First-principles data

## alpha-trilithium nitride, +3% biaxial strain in the (10-10) plane
PBEsol results
remark: doubtful
static dielectric constant: 11
experiment: unstrained Li3N (P6/mmm): static permittivity 6 (along c, infrared reflectivity)

## alpha-gallium mononitride, -2% biaxial strain in the (0001) plane
PBE results
static dielectric constant: 10
experiment: unstrained GaN (hexagonal, P63mc): static permittivity 9 (298 K)

## ZrTiCo2Bi2 [P-4m2]
r2SCAN results
remark: doubtful
static dielectric constant: 31

## MgZnO2 [Pmma], -2% biaxial strain in the (100) plane
PBE+D3(BJ) results
static dielectric constant: 23

## rock-salt sodium iodide, +2.4% biaxial strain in the (001) plane, other dimensions held
PBEsol results
static dielectric constant: 8
experiment: unstrained NaI (NaCl type, Fm-3m): static permittivity 7.28

## Na2FBr [R-3m]
PBEsol results
static dielectric constant: 9

## cubic zinc monoselenide, +3.6% biaxial strain in the (001) plane, other dimensions held
PBEsol results
remark: doubtful
static dielectric constant: 12
experiment: unstrained ZnSe (zincblende, F-43m): static permittivity 9.2

## BaSrHfTiO6 [Pmm2], -1.5% biaxial strain in the (001) plane
LDA results
static dielectric constant: 39